Computed values

Experimentally, LiO5V2 (Cmcm) has a volume of 12.53 Å³/atom (diffraction). We ran PBE+D3(BJ) on LiO<sub>5</sub>V<sub>2</sub> (space group Pmmn, orthorhombic) and found that its volume is 11.7 Å³/atom.
When HfSi<sub>4</sub>Zr (space group P2/c, monoclinic) is calculated with DFT (LDA), the density of states within about 0.4 eV of the Fermi level is 0.337 states/eV per atom.
We ran B3LYP on ScAlN2 (space group C2/m) and found that its calculated band gap is 2.37 eV.
When AuSi<sub>3</sub>Sr (space group I4mm, tetragonal) (+1.5% (001) biaxial strain) is calculated with DFT (PBEsol), the strain normal to the (001) plane is -1.366 %.
We ran RPBE on AgSbSe2 (space group P4/mmm) and found that its volume is 24.8 Å³/atom.
We ran DFT (PBE) on Ni3Si (space group Pm-3m) (remark: without LO-TO splitting) and found that its highest zone-center phonon is 318 cm-1.
As measured, unstrained BaTiO3 (Pm-3m) has a band gap of 3.41 eV (thermal gap from high-temperature equilibrium conductivity (above 600 C), conductivity minimum vs PO2). When barium metatitanate (space group Pm-3m, cubic) (in the unit cell of PbTiO<sub>3</sub>) is calculated with mBJ, the calculated band gap is 2.81 eV.
Experiment gives Mo (Im-3m) a volume of 15.57 Å³/atom (diffraction). When Mo (space group Im-3m) is calculated with spline MEAM (force field), the volume is 15.9 Å³/atom.
We ran DFT (PBEsol) on L10 NiPt and found that its lattice constant a is 2.682 Å, its lattice constant c is 3.567 Å, its density is 16.43 g/cm³ and its mean distance to the nearest neighbour is 2.603 Å.
We ran DFT (PBEsol) on BaFe<sub>2</sub>HfO<sub>6</sub> (space group R32, rhombohedral) and found that its density is 7.817 g/cm³, its mean distance to the nearest neighbour is 2.003 Å, its lattice constant a is 5.417 Å, its lattice constant c is 13.13 Å and its mean distance from the Ba site to its 3 nearest neighbours is 2.496 Å.
We ran PET-OMat-S (machine-learned potential) on Bi<sub>3</sub>Sb (space group Pm, monoclinic) and found that its bulk modulus is 48 GPa.
When HfZr7N8 (space group C2/m) (-2.25% biaxial strain in the (001) plane, other dimensions held) is calculated with MACE-MPA-0 (machine-learned potential), the energy relative to the unstrained cell is 23.70 meV/atom and the mean in-plane stress, positive in tension is -14.80 GPa.
We ran PBE+D3(BJ) on AlAs<sub>3</sub>BIn (space group Cm, monoclinic) (remark: doubtful) and found that its electron effective mass is 0.32 m_e.
We ran DFT (PBE) on AlLi<sub>6</sub>Pb<sub>5</sub> (space group P3m1, trigonal) and found that its density of states within about 0.4 eV of the Fermi level is 0.329 states/eV per atom.
When a free-standing 2D crystal of MoReS<sub>4</sub> is calculated with DFT (PBEsol), the work function is 4.50 eV.
We ran PET-OMat-S (machine-learned potential) on 21R-carborundum (space group R3m, rhombohedral) (+2.4% (0001) biaxial strain) and found that its energy relative to the unstrained cell is 20.09 meV/atom and its mean in-plane stress, positive in tension is 12.16 GPa.
Measurements on unstrained TiO2 (P42/mnm) find a volume of 10.39 Å³/atom (diffraction). We ran Buckingham (force field) on TiO2(B) (space group C2/m) (+2.4% uniaxial strain along [010]) and found that its volume is 12.1 Å³/atom.
We ran rev-vdW-DF2 on Al<sub>3</sub>NiW (space group I4mm, tetragonal) and found that its volume is 14.1 Å³/atom.
We ran HSE06@PBE on AsGa<sub>3</sub>P<sub>2</sub> (space group P3m1, trigonal) (-1.6% (0001) biaxial strain) and found that its calculated band gap is 1.86 eV.
When C<sub>2</sub>Nb<sub>2</sub>Sr (space group P2/m, monoclinic) (+2% (010) biaxial strain) is calculated with DFT (r2SCAN), the volume is 18.1 Å³/atom.
We ran PET-OMat-S+D3(BJ) (machine-learned potential) on ZrTiCo2Bi2 (space group P-4m2) and found that its shear modulus (Hill average) is 68.39 GPa, its Young's modulus (Hill average) is 174.9 GPa, its elastic constant C11 is 222.9 GPa, its elastic constant C12 is 105.7 GPa, its elastic constant C13 is 67.13 GPa and its elastic constant C33 is 261.7 GPa.
We ran PBE+U on MnO<sub>4</sub>PbSr (space group P2<sub>1</sub>2<sub>1</sub>2<sub>1</sub>, orthorhombic) and found that its largest spin moment on one atom is 3.020 μB.
As measured, unstrained AlN (P63mc) has a volume of 10.43 Å³/atom (diffraction). When wurtzite aluminium nitride (+1.5% (0001) biaxial strain) is calculated with revPBE+D3(BJ), the volume is 10.5 Å³/atom.
We ran DFT (PBE) on HfSi<sub>2</sub>Ti<sub>2</sub> (space group I4/mmm, tetragonal) (+2.4% (110) biaxial strain) and found that its density of states within about 0.2 eV of the Fermi level is 0.707 states/eV per atom, its energy relative to the unstrained cell is 15.22 meV/atom and its mean in-plane stress, positive in tension is 6.066 GPa.
We ran DFT (PBE) on a free-standing 2D crystal of indium(II) sulfide and found that its lattice constant a is 3.908 Å, its mean distance to the nearest neighbour is 2.546 Å, its height between the outermost atoms is 5.180 Å, its shortest distance from S to its first shell of neighbours is 2.546 Å and its longest distance from S to its first shell of neighbours is 2.546 Å.
In the lab, Ir (Fm-3m) at ambient pressure shows a volume of 14.15 Å³/atom (diffraction). When fcc Ir (space group Fm-3m) (at 20 GPa) is calculated with DFT (PBEsol), the volume is 13.4 Å³/atom.
When AgLaO<sub>3</sub> (space group Pm-3m, cubic) is calculated with revPBE, the energy relative to the R-3c structure is 192.7 meV/atom.
Experimentally, unstrained InN (P63mc) has a volume of 15.39 Å³/atom (diffraction). When wurtzite indium mononitride (-2.25% (11-20) biaxial strain) is calculated with DFT (PBE), the volume is 15.9 Å³/atom.
Measurements on unstrained GaN5O14 (I-4) find a = 9.277, c = 6.115 Å (single crystal, 298 K, single-crystal X-ray diffraction). When GaN5O14 (space group I-4) (+3% biaxial strain in the (001) plane) is calculated with r2SCAN+D3(BJ), the lattice constant a is 9.463 Å, the lattice constant c is 5.616 Å, the density is 2.402 g/cm³, the mean distance to the nearest neighbour is 1.267 Å, the shortest distance from Ga to its first shell of neighbours is 1.877 Å and the longest distance from Ga to its first shell of neighbours is 1.877 Å.
When Bi<sub>3</sub>Fe<sub>2</sub>O<sub>8</sub>Sn (space group Ama2, orthorhombic) is calculated with PBE+U, the magnetic moment is 0.07 μB/atom.
Measurements on unstrained CoFe (Pm-3m) find a volume of 11.66 Å³/atom (diffraction). When CoFe (space group Cmmm) (+3% uniaxial strain along [100]) is calculated with MEAM (force field), the volume is 11.5 Å³/atom.
When Ge<sub>5</sub>Pb<sub>2</sub>Si<sub>5</sub> (space group P3m1, trigonal) is calculated with DFT (PBE), the formation energy is 0.21 eV/atom.